Computed values

According to PET-OMAD-S (machine-learned potential), HfNiGe2 (hafnium nickel germanide) (Pmn21, No. 31) has a volume of 15.6 Å3/atom.
According to HSE, MgHf3N4 (magnesium hafnium nitride) (Pm-3m, No. 221) has a B0 of 262 GPa.
At the HSE06+D3(BJ) level, NbI5 (niobium(V) iodide) (P-1, No. 2) shows an electron band mass of 1.49 m0.
According to MACE-MPA-0 (machine-learned potential), ZrNiGe (zirconium nickel germanide) (Pnma, No. 62) (+2% strain applied along the [010] axis) has a volume of 15.9 Å3/atom.
According to GGA-PBEsol, intermetallic Fe4PtPd (F-43m, No. 216) (UUDD spin arrangement) has a mean nearest-neighbour (NN) spacing of 2.485 Å.
According to r²SCAN, PbHgTe2 (lead mercury telluride) (Amm2, No. 38) (at a pressure of 4 GPa) has an electronic density of states near the Fermi level (within about 0.2 eV) of 0.394 states/eV per atom and a ⟨vF⟩ of 4.967 10⁵ m/s.
According to evGW0@r2SCAN, C11H15AuCl2N2O2 (P1, No. 1) has a calculated Eg of 4.34 eV.
According to r²SCAN, MgPd5Al4 (P4/mmm) (-3% biaxial strain in the (100) plane) has a unit-cell edge length c of 15.10 Å, a crystallographic density Dx of 7.722 g/cm3, a mean nearest-neighbour (NN) spacing of 2.623 Å, a smallest first-neighbour distance of magnesium of 2.753 Å, a longest Mg–X distance (X = first-shell neighbor) of 3.190 Å and a lattice strain perpendicular to the (100) planes of 4.312 %.
According to GGA-PBEsol, TiNbInC (titanium niobium indium carbide) (P-3m1, No. 164) has a volume of 15.1 Å3/atom.
According to HSE, ZnInSbTe (R3m, No. 160) has a calculated Eg^dir of 0.946 eV.
According to OFR2, HfSc2Pt2Ag3 (Amm2) (at 20 GPa) has a calculated Eg of 0.00 eV.
At the SCAN+rVV10 level, Ga6PSb5 (Pmmm) (remark: doubtful: it includes the strain energy of another functional's geometry) shows a formation energy of 0.23 eV per atom.
At the GGA-PBEsol level, MoPd3Si2 (molybdenum palladium silicide) (P4/mmm, No. 123) shows a stiffness matrix element C33 of 246.6 GPa, a stiffness matrix element C44 of 54.32 GPa, an isotropic Poisson ratio (VRH) of 0.401, a longitudinal wave velocity of the polycrystalline aggregate of 5.360 km s⁻¹, a transverse elastic wave velocity in the polycrystal of 2.183 km s⁻¹ and an elastic Debye temperature θD of 305.5 K.
At the PET-OMAD-S (machine-learned potential) level, BePb4S3Se2 (I4/mmm, No. 139) shows a lowest optical-branch frequency at the BZ center (negative for an imaginary mode) of -309.4 cm^-1.
At the HSEsol+SOC level, Zr3Pt2NiGe3 (P3m1) shows a calculated Eg^dir of 1.708 eV and a harmonic average of the effective mass of holes over crystal directions of 0.478 m0.
At the MS2 level, monoclinic Ba2BiTaO6 (remark: doubtful) shows a harmonic average of the effective mass of holes over crystal directions of 0.399 m0.
At the GGA-PBEsol level, WSe3 (P4/mbm) shows a volume of 35.3 Å3/atom.
According to LDA, CaCdPH (P63mc, No. 186) (+2% (0001) biaxial strain) has a harmonic average of the effective mass of holes over crystal directions of 0.715 m0.
According to BEEF-vdW, hexagonal FeGe (P6/mmm) has a volume of 14.5 Å3/atom. Measurements on FeGe (P213) find a volume of 12.89 Å³/atom (diffraction).
At the r2SCAN+rVV10 level, Sr2NiSO6 (I4/m) shows a maximum local spin moment of 1.711 μB.
At the HSE level, NaCa2BiO5 (sodium calcium bismuth oxide) (Immm, No. 71) (remark: doubtful: two programs disagree under PBEsol) shows a harmonic average of the effective mass of holes over crystal directions of 1.992 m0.
At the HSE level, Cu2CdSiSe3Te (Cm, No. 8) (at a pressure of 0.5 GPa) shows a calculated Eg^dir of 1.435 eV.
According to r²SCAN, In3Se2 (R-3m) has an electronic density of states near the Fermi level (within about 0.2 eV) of 0.235 states/eV per atom.
At the rev-vdW-DF2 level, RbLiSe (rubidium lithium selenide) (P4/nmm, No. 129) shows a lowest optical-branch frequency at the BZ center (negative for an imaginary mode) of 66.81 cm^-1.